{"formula": "AgMgF5", "sg": "P21/m", "xc": "r2SCAN meta-GGA", "volume [Å³/atom]": 14.3}
{"formula": "Fe3Sn", "sg": "Pm-3m", "lab value": "Fe3Sn (P63/mmc): volume 13.98 Å³/atom (diffraction)", "xc": "r2SCAN meta-GGA", "volume [Å³/atom]": 14.0}